DFT results

formula & symmetry & functional & remark & result & experiment \\
\hline
cubic Ca6Pb2NCl & Fm-3m & r2SCAN+rVV10 & - & calculated smallest direct gap 0.30 eV; calculated Eg^SOC 0.00 eV & - \\
triclinic Ho5V2O12 & P-1 & HSE06 & 4f levels left out & calculated smallest direct gap 1.80 eV & - \\
triclinic Mn3Cr3V2O16 & P1 & r2SCAN+U & - & calculated smallest direct gap 0.69 eV & - \\
tetragonal Ba2NpO2N2 & I4/mmm & HSE06 & - & calculated smallest direct gap 1.54 eV & - \\
monoclinic Bi2CoGaO6 & Cm & HSE06 & - & calculated smallest direct gap 2.73 eV; calculated Eg^SOC 2.60 eV & - \\
cubic MgTaOsAl & F-43m & HSE06 & - & calculated smallest direct gap 1.53 eV; calculated Eg^SOC 0.96 eV; calculated direct gap Eg,dir with spin-orbit coupling included 1.43 eV & - \\
monoclinic Bi3SbTe6 & P21/m & HSE06 & - & calculated smallest direct gap 1.00 eV; calculated Eg^SOC 0.51 eV; calculated direct gap Eg,dir with spin-orbit coupling included 0.51 eV & - \\
monoclinic Na2Ca3US6 & C2/m & HSE06 & - & calculated smallest direct gap 2.81 eV & - \\
triclinic C18H18N2O6 & P-1 & r2SCAN+rVV10 & - & calculated smallest direct gap 2.77 eV & - \\
orthorhombic K5ThF9 & Cmc21 & r2SCAN & - & calculated smallest direct gap 6.93 eV; calculated Eg^SOC 6.91 eV & - \\
monoclinic CsO3 & P21/c & HSE06 & - & calculated smallest direct gap 3.36 eV & - \\
CuAl5Te8 & F-43m & HSE06 & - & calculated smallest direct gap 1.00 eV; calculated Eg^SOC 0.65 eV; calculated direct gap Eg,dir with spin-orbit coupling included 0.70 eV & - \\
orthorhombic Sr3Sb2 & Pnma & HSE06 & - & calculated smallest direct gap 1.43 eV; calculated Eg^SOC 1.28 eV; calculated direct gap Eg,dir with spin-orbit coupling included 1.36 eV & - \\
monoclinic Sr5SeS4 & C2/m & HSE06 & - & calculated smallest direct gap 3.67 eV; calculated Eg^SOC 3.23 eV & - \\
Cs2Se2 & Pbam & HSE06 & - & calculated smallest direct gap 2.35 eV; calculated Eg^SOC 2.24 eV & - \\
CaYV2O6 & Pc & HSE06 & - & calculated smallest direct gap 2.02 eV & - \\
orthorhombic Na5TaS4Cl2 & Amm2 & r2SCAN+rVV10 & - & calculated smallest direct gap 3.01 eV; calculated Eg^SOC 2.98 eV & - \\
Mn4B2S6O25 & P-3 & r2SCAN+U & - & calculated smallest direct gap 5.45 eV & - \\
tetragonal SmTbO2Te & I4mm & HSE06 & 4f levels left out & calculated smallest direct gap 2.97 eV; calculated Eg^SOC 1.89 eV; calculated direct gap Eg,dir with spin-orbit coupling included 2.69 eV & - \\
Rb(NH3)2Br & C2/c & HSE06 & - & calculated smallest direct gap 5.38 eV; calculated Eg^SOC 5.30 eV & - \\
rhombohedral KGdS2 & R-3m & HSE06 & - & calculated smallest direct gap 3.24 eV & KGdS2 (R-3m): optical gap 3.76 eV (at room temperature, from photoluminescence excitation spectra, on an Eu-doped single crystal) \\
KNa3Cd4F12 & Im-3 & HSE06 & - & calculated smallest direct gap 5.40 eV; calculated Eg^SOC 5.35 eV & - \\
orthorhombic BaAgPuTe3 & Cmcm & r2SCAN+rVV10 & - & calculated smallest direct gap 0.52 eV; calculated Eg^SOC 0.25 eV & - \\
tetragonal SrCuSb & I41md & HSE06 & - & calculated smallest direct gap 0.60 eV; calculated Eg^SOC 0.23 eV; calculated direct gap Eg,dir with spin-orbit coupling included 0.59 eV & - \\
rhombohedral PdSeF6 & R-3 & HSE06 & - & calculated smallest direct gap 2.95 eV & - \\
Li2CoMnCl6 & R3 & HSE06 & - & calculated smallest direct gap 4.08 eV & - \\
monoclinic KAgCrCl6 & C2 & HSE06 & - & calculated smallest direct gap 1.55 eV & - \\
C7H5Cl3O & P21/c & HSE06 & - & calculated smallest direct gap 4.95 eV; calculated Eg^SOC 4.94 eV & - \\
trigonal Pr2H2SeS & P-3m1 & HSE06 & 4f levels left out & calculated smallest direct gap 2.78 eV & - \\
Ba6O5Se & C2/m & HSE06 & - & calculated smallest direct gap 3.30 eV; calculated Eg^SOC 3.20 eV & - \\
tetragonal Rb4Mn3F10 & I4/mmm & HSE06 & - & calculated smallest direct gap 5.29 eV & - \\
trigonal Rb3Er(PO4)2 & P-3m1 & HSE06 & 4f levels left out & calculated smallest direct gap 6.72 eV & - \\